Calculated properties

[PET-OMAD-S (machine-learned potential)] SnSi5 in I-4m2: volume = 22 Å³ per atom
[PBEsol] MoAl2Sr3O9 in P-3m1, No. 164: static dielectric constant = 26
[MACE-MPA-0 (machine-learned potential)] NiRu2Mo in P4/mmm, No. 123: bulk modulus = 288 GPa
[PET-OMat-S (machine-learned potential)] NiPdGe in P4/nmm, No. 129, +1% axial strain in the [110] direction (remark: without LO-TO splitting): highest zone-center phonon frequency = 285 cm⁻¹
[AM05] Al3NiAu2Ti2Hf in Amm2, No. 38, at the lattice parameters of HfTi2Rh2NiAl3: density of states within about 0.2 eV of the Fermi level = 0.695 states/eV per atom
[PBEsol] LiNa3I4 in I-42m: elastic Debye temperature = 78.34 K
[HSE06] Ge3As4 in P-43m, No. 215, at the lattice parameters of Sn3As4: theoretical smallest direct gap = 0.354 eV
[HSE06] Rh3AsP in I212121, No. 24, (100) biaxial strain, ε = +2.4%: volume = 15 Å³ per atom
[PET-OMAD-S (machine-learned potential)] MoSi2-type Zr2Pd in I4/mmm: shear modulus (Hill average) = 40.01 GPa, Young's modulus (Hill average) = 108.2 GPa, elastic constant C11 = 176.7 GPa, elastic constant C12 = 98.97 GPa, elastic constant C13 = 110.9 GPa, elastic constant C33 = 124.2 GPa
[r²SCAN] AuPdSrSi2 in I-4m2, No. 119, +1.2% axial strain in the [110] direction: density of states within about 0.2 eV of the Fermi level = 0.412 states/eV per atom, energy relative to the unstrained cell = 0.700 meV/atom, uniaxial stress, positive in tension = 0.965 GPa
[r²SCAN] SnCdSe in P3m1, No. 156: density = 6.649 g/cm³, mean distance to the nearest neighbour = 2.902 Å, lattice constant a = 4.028 Å, lattice constant c = 5.511 Å, mean distance from the Cd site to its 6 nearest neighbours = 2.979 Å
[r2SCAN+rVV10] RuK2O2F in P-3m1, No. 164: density of states within about 0.2 eV of the Fermi level = 0.453 states/eV per atom, spin polarisation near the Fermi level = -96.29 %, largest spin moment on one atom = 0.791 μB
[PBEsol] BiCaBaSbO6 in R3, No. 146: volume = 15 Å³ per atom
[PBEsol+SOC] Co3Ni5 in P2/m: net magnetic moment = 1.0 μB per atom
[r2SCAN-L] Ir3YB2 in P6/mmm, No. 191: formation energy = -0.7 eV per atom
[HSE06] ZnHf2Mg in P4mm, No. 99: volume = 20 Å³ per atom
[HSE06] PbCdAu2S2Se2 in Fmm2, No. 42: formation energy = -0.2 eV per atom
[N12] CuSbTe in Pmn21: volume = 23 Å³ per atom
[r²SCAN] GaB4As5 in Cm, No. 8: lattice constant a = 11.62 Å, lattice constant b = 3.489 Å, lattice constant c = 8.611 Å, density = 5.308 g/cm³, mean distance to the nearest neighbour = 2.108 Å, β of the conventional cell = 119.0 °
[PBEsol] MoTi4HfN6 in P4/mmm, No. 123: density of states within about 0.4 eV of the Fermi level = 0.467 states/eV per atom, shear modulus (Hill average) = 163.5 GPa, Young's modulus (Hill average) = 414.8 GPa, elastic constant C11 = 511.2 GPa, elastic constant C12 = 255.8 GPa, elastic constant C13 = 128.9 GPa
[r2SCAN+rVV10+SOC] Hg5Mg3S6Se2 in P3m1, No. 156: formation energy = -0.8 eV per atom
[AM05] Ba2ScAuO6 in Fm-3m: theoretical smallest direct gap = 1.315 eV
[r²SCAN] IrV5 in Cmmm, No. 65: lowest optical phonon at the zone centre (negative if imaginary) = 144.6 cm⁻¹
[r²SCAN] Ti3MoWAl in I4/mmm: lowest optical phonon at the zone centre (negative if imaginary) = 82.21 cm⁻¹
[r²SCAN] Ge3C in P3m1, No. 156, (10-10) biaxial strain, ε_∥ = -2.4%, ε_⊥ = 0: density of states within about 0.2 eV of the Fermi level = 0.140 states/eV per atom, Drude plasma energy (mean over directions) = 2.457 eV, energy relative to the unstrained cell = 17.04 meV/atom, mean in-plane stress, positive in tension = -6.979 GPa, mean Fermi velocity = 4.130 10⁵ m/s
[rev-vdW-DF2] MoRuTi2N4 in P-6m2, No. 187, at the lattice parameters of Ti2NbMoN4: theoretical band gap = 0.0 eV
[HSE12s] GaLi3 in Fm-3m, No. 225: density of states within about 0.2 eV of the Fermi level = 0.354 states/eV per atom, mean Fermi velocity = 9.189 10⁵ m/s
[PBEsol] HfNi3 in Pm-3m, on the lattice of HfIr3 (remark: without LO-TO splitting): highest zone-center phonon frequency = 145 cm⁻¹
[HSE06] Ag2O3 in Fdd2, No. 43, (100) biaxial strain, ε = -1%: lattice constant a = 10.50 Å, lattice constant b = 12.61 Å, lattice constant c = 3.780 Å, density = 6.998 g/cm³, mean distance to the nearest neighbour = 1.956 Å, shortest distance from Ag to its first shell of neighbours = 1.936 Å [lab value: Ag2O3 (Fdd2): a = 10.49, b = 12.869, c = 3.664 Å (diffraction, on the paper's own axes); unstrained Ag2O3 (Fdd2): density = 7.084 g/cm³]
[LDA] CaLuNi2As2 in P-3m1: density of states within about 0.2 eV of the Fermi level = 0.469 states/eV per atom
[r²SCAN] CdAu2SiTe4 in I-42m, No. 121 (remark: without LO-TO splitting): highest zone-center phonon frequency = 330 cm⁻¹
[PBEsol] PdSrTe in I41md, No. 109: bulk modulus = 63 GPa